{"formula": "zinc-blende ZnSe", "sg": "F-43m", "case": "Ir substituting for Zn, 1 in 16", "xc": "LDA", "net spin moment of the cell [μB]": 3, "largest spin moment on one atom [μB]": 1.441}
{"formula": "CdPb2Se2Te", "sg": "P-3m1", "xc": "LAK", "remark": "doubtful: it includes the strain energy of another functional's geometry", "formation energy [eV/atom]": -0.57}
{"formula": "Y2C (11-20) surface", "sg": "P-3m1", "case": "3.5 Å thick", "lab value": "Y2C (R-3m): work function 2.9 eV (polycrystal, photoelectron spectroscopy)", "xc": "r2SCAN", "work function [eV]": 2.40}
{"formula": "Pt2HfSSe5", "sg": "P3m1", "case": "P on the Se site (site 5 of 5), 1-in-20 replacement", "xc": "rVV10", "density of states within about 0.4 eV of the Fermi level [states/eV per atom]": 0.170}
{"formula": "La2PtPd", "case": "(11-20) film, about 8 Å thick ({110} on the underlying cubic axes), with Gd for the outermost La", "xc": "PBEsol", "net magnetic moment [μB/atom]": 1.79}
{"formula": "Ni6PtCo", "sg": "P4/mmm", "case": "neutral Pt monovacancy, 32-atom simulation cell", "xc": "r2SCAN", "density of states within about 0.4 eV of the Fermi level [states/eV per atom]": 1.089, "spin polarisation near the Fermi level [%]": -72.87, "net spin moment of the cell [μB]": 26.3, "largest spin moment on one atom [μB]": 2.052}
{"formula": "In4ScY3N8", "sg": "Cm", "case": "neutral N monovacancy (next to 4 In and 2 Y), 32-atom cell, μi = μi(pure element)", "xc": "MS1", "remark": "doubtful: it includes the strain energy of another functional's geometry", "formation energy [eV]": 1.92}
{"formula": "Co2Rh2MoTa3", "sg": "Fmm2", "xc": "PBEsol", "density of states within about 0.4 eV of the Fermi level [states/eV per atom]": 0.842, "highest zone-centre vibration of the computed cell [cm⁻¹]": 247.0, "energy of mixing from Mo2RhCo and Ta2RhCo in the Pmmm structure [meV/atom]": -9.825}